With HSE06, we obtain for the Ti2Mo3(11-20) surface [R-3m] (d_slab = 13.2 Å) an electron work function of 4.7 eV.
Calculations on Ni2Cu2Al3 [I4mm] with r2SCAN yield a unit-cell edge length a of 2.921 Å, a cell parameter along the c axis of 19.79 Å, a mass per unit volume of 6.401 g/cm^3, a mean nearest-neighbour distance of 2.477 Å and an average distance from Al to its 14 nearest neighbors of 2.674 Å.
With optB86b-vdW, we obtain for the AuGaSe2(010) surface [Pna21] (d_slab = 8.5 Å) an ionization potential of 5.6 eV.
With LDA, we obtain for Al replacing Sn in Mg9GaSn2 [P4/mmm] (substitution level 1/8) a density of states N(E) averaged over approximately E_F ± 0.4 eV of 0.357 states/eV per atom.
With r2SCAN, we obtain for a neutral H interstitial defect in Ti6BP2 [P-62m] (27-atom supercell, elemental reference states) a formation energy E_f of -0.2 eV.
Calculations on Cu2Ge3O8 [C2/m] with MACE-MPA-0 (machine-learned potential) (remark: not the ground state) yield a heat of formation of -1.4 eV per atom.
With HSE06, we obtain for As substituting for Se (site 1 of 2) in Mg3Se2Te [Cc] (1 in 16) a calculated maximum gap around the Fermi energy of 1.771 eV, a calculated E_LUMO − E_HOMO of 1.029 eV, a total spin moment per cell of 1 μ_B and a maximum local spin moment of 0.441 μ_B.
Calculations on neutral Se on the Ga site (site 6 of 7) in ordered Ga0.875Al0.125Te0.5Se0.5 [P3m1] (supercell size: 48 atoms) with r2SCAN+D3(BJ) yield an avg. 1NN radial relaxation around the defect (+ outward, − inward) of 0.250 Å and a displacement d_max of the most displaced host atom of 0.627 Å.
With r2SCAN, we obtain for InGa2Al2BAs6 [Cm] a heat of formation of -0.3 eV per atom.
Calculations on N replacing O (site 4 of 4) in TiSi3O8 [P2/m] (6.25% N substitution) with r2SCAN yield a total spin moment per cell of 0.999 μ_B and a maximum local spin moment of 0.599 μ_B.
With AM05, we obtain for the FePdAl2(110) surface [P4/mmm] (d_slab = 8.3 Å) (remark: doubtful: it includes the strain energy of another functional's geometry) a surface formation energy of 2.2 J/m^2.
With r2SCAN, we obtain for NiAgCu12Ge2 [Imm2] a density of states N(E) averaged over approximately E_F ± 0.4 eV of 0.322 states/eV per atom and a mixing energy relative to AgCu6Ge and NiCu6Ge in the P-6m2 structure of 0.160 meV per atom.
With HSEsol, we obtain for a (100) film of Nb2In5 (around 10 angstroms thick, outermost indium swapped out for gallium) a density of states N(E) averaged over approximately E_F ± 0.2 eV of 0.524 states/eV per atom.
With HISS, we obtain for Sr2CrN3 [P-1] a calculated band gap of 2.5 eV.
With PBEsol, we obtain for V3Au2 [I4/mmm] (remark: without LO-TO splitting) an ω_max(Γ) of 317 1/cm.
With PBEsol, we obtain for Li substituting for Pd (site 1 of 5) in NbPd14Zn [P4/mmm] (1 in 28) (remark: doubtful: the average over energy may be far from the value at the Fermi level itself, and can even change the other way) a density of states N(E) averaged over approximately E_F ± 0.4 eV of 0.969 states/eV per atom.
Calculations on TiS3 [Cmcm] with rVV10 yield a calculated band gap of 0.2 eV. Experiment gives TiS3 (P21/m) a band gap of 1.07 eV (optical absorption).
Calculations on LiAlH4 [I41/a] with r2SCAN yield a unit-cell edge length a of 4.565 Å.
Calculations on the (001) surface of Ca3InGa [Cmcm] (10.5 Å film) with r2SCAN+D4 yield a calculated band gap of 0.0 eV.
Calculations on Si substituting for In in Y2Sc3InN6 [Pmmm] (1 in 4) with rev-vdW-DF2 (remark: doubtful: it includes the strain energy of another functional's geometry) yield a substitutional energy of -0.6 eV.
With PBEsol, we obtain for a neutral Hf vacancy in HfN [P63/mmc] (hafnium-rich, 36 atoms/cell) a formation energy E_f of 4.1 eV.
Calculations on Zr3Rh2PdAl2In [Amm2] with WC yield a density of states N(E) averaged over approximately E_F ± 0.4 eV of 0.501 states/eV per atom.
Calculations on the K2AgAuS2(100) surface [C2/m] (d_slab = 12.1 Å) with PBEsol yield a surface formation energy of 0.2 J/m^2.
Calculations on a neutral Sn vacancy in ordered Sn0.125Ge0.125Si0.75 [Pmm2] (32-atom supercell, elemental reference states) with LDA (remark: doubtful: it includes the strain energy of another functional's geometry) yield a formation energy E_f of 2.6 eV.
With BEEF-vdW, we obtain for the (101) surface of Ti2Co [I4/mmm] (11.3 Å film) a magnetic moment of 0.1 μB/atom.
With PET-OMat-S (machine-learned potential), we obtain for the Co2Pt(100) surface [C2/m] (d_slab = 15.4 Å) a surface formation energy of 2.2 J/m^2.
With r2SCAN-L, we obtain for ordered K2LiAl0.5Ga0.5P2 [I222] a V/N of 23 Å^3/atom.
With HISS, we obtain for a neutral As vacancy in Ba2As [Fm-3m] (supercell size: 24 atoms) a density of states N(E) averaged over approximately E_F ± 0.4 eV of 0.650 states/eV per atom.
With PBEsol, we obtain for the Zr2TiAl3(10-10) surface [P63/mmc] (d_slab = 14.0 Å) a surface formation energy of 1.7 J/m^2.
With PBEsol, we obtain for Ti2NbVSi4 [Pmmm] a density of states N(E) averaged over approximately E_F ± 0.4 eV of 0.590 states/eV per atom.
With PBEsol, we obtain for KLi2Au3P2 [R-3m] a max. Γ phonon freq. (computed cell) of 379.1 1/cm.
With vdW-DF2, we obtain for Cu2HgSiTeS3 [Cm] a mixing energy relative to Cu2HgSiTe4 and Cu2HgSiS4 in the I-42m structure of 23.25 meV per atom.